Ga₂AlSb₃ (#119); HSE06@PBE; theoretical smallest direct gap: 1.029 eV
Pb₂InSbO₆ (#123), using the Pb₂GaSbO₆ cell parameters; HSE06@PBE; theoretical smallest direct gap: 3.387 eV
HgZn₅Se₆ (#6), under biaxial strain of +2% in the (001) plane, other dimensions fixed; PBEsol+D3(BJ); theoretical smallest direct gap: 0.487 eV
ordered In₀.₇₅Al₀.₂₅N (#160); r²SCAN+D3(BJ); theoretical smallest direct gap: 0.470 eV
Sc₂In₂YAlN₆ (#8); HSE; theoretical smallest direct gap: 2.924 eV
MgCdHF₃ (#63), pressurized to 3 GPa; GGA-PBE; theoretical smallest direct gap: 4.865 eV
germanium(IV) nitride (#220); GGA-PBE; theoretical smallest direct gap: 1.633 eV
ordered Ge₀.₂₅Si₀.₇₅O₂ (#81), ε_biax = +0.5% in the (001) plane; HSE06@PBE; theoretical smallest direct gap: 7.184 eV
BaSr₂Ti₃O₉ (#65); GGA-PBEsol; theoretical smallest direct gap: 1.946 eV
KCd₄P₃ (#166), ε_biax = -1.5% in the (0001) plane; HSEsol; theoretical smallest direct gap: 0.653 eV
NaInBr₄ (#156), under uniaxial strain of -1.5% in the [112̄0] direction; rev-vdW-DF2 (remark: doubtful: the gap is so narrow that the bands may be crossed or inverted); theoretical smallest direct gap: 0.055 eV
MoSTe (#186); GW (G₀W₀@PBE); theoretical smallest direct gap: 1.643 eV
3C-carborundum, ε_biax = +0.5% in the (001) plane; GW (G₀W₀@LDA); theoretical smallest direct gap: 5.688 eV; vs lab value: unstrained SiC (cubic, F-43m): smallest direct gap = 6.0 eV (300 K)
indium(III) nitride, ε_biax = +1% in the (0001) plane; PBE0 (remark: doubtful: the step to a band edge, which was taken from another method's bands, may not hold here); theoretical smallest direct gap: 1.378 eV; vs lab value: unstrained InN (P63mc): band gap = 0.7 eV (photoluminescence)
Al₆MoO₁₂ (#148), shear strain of +1.12% between the [112̄0] and [11̄00] directions; r²SCAN; theoretical smallest direct gap: 2.812 eV
GaAl4P4As (R3m); WC; theoretical smallest direct gap: 1.740 eV